Computed values

We ran DFT (r2SCAN) on Pt2SnSr2 [C2/c] and found that its V/N is 25.1 Å³ per atom.
We ran SOGGA on K2MgSnTe4 [I-42m] and found that its V/N is 32.3 Å³ per atom.
We ran DFT (r2SCAN) on Fe6InGaB [P-6] and found that its V/N is 12.5 Å³ per atom.
When YAgSSe [P21] is calculated with MS0, the V/N is 23.3 Å³ per atom.
When CaO4Sc2 [Cmcm] is calculated with PBE0-1/3, the V/N is 11.7 Å³ per atom. Experimentally, CaO4Sc2 (Pnma) has a volume of 12.20 Å³/atom (diffraction).
When ordered Pt3Si0.25Ge0.75 [P-42m] is calculated with DFT (r2SCAN), the V/N is 15.1 Å³ per atom.
We ran MACE-MPA-0 (machine-learned potential) on Mn4Ti5W [P4/mmm] and found that its V/N is 13.8 Å³ per atom.
We ran BLYP on Ru3Co2RhAl6 [Cmmm] and found that its V/N is 13.6 Å³ per atom.
We ran DFT-PBEsol on Co2Ge2Y [I4/mmm] and found that its V/N is 15.2 Å³ per atom.
When Al5Ni4Ru [C2/m] is calculated with r2SCAN+rVV10, the V/N is 12.0 Å³ per atom.
When C2Cr3N2Ni3 [Cm] is calculated with BEEF-vdW (remark: doubtful), the V/N is 9.0 Å³ per atom.
We ran DFT-PBEsol on AlCuPtRu [Pmmm] and found that its V/N is 13.2 Å³ per atom.